Calculations on Tl2BiP2S7 (C2/c) with HSE06 hybrid DFT yield a cell volume per atom of 27.7 Å3/atom. In experiments on it, the volume is 25.30 Å³/atom (175 K, diffraction).
With DFT (PBEsol), we obtain for C15 Cr2Zr (Fd-3m) a single-crystal elastic constant C33 of 265 GPa, a single-crystal elastic constant C44 of 58.9 GPa and a single-crystal elastic constant C66 of 58.9 GPa.
Calculations on Heusler AlVMn2 (Fm-3m) with r²SCAN+D3 yield a net spin moment of 1.03 μ_B/atom. Experimentally, it has a saturation moment per atom of 0.455 μB (L2_1).
Calculations on post-perovskite PtCaO3 with r2SCAN meta-GGA yield a cohesive energy (E_c) of 5.03 eV/atom.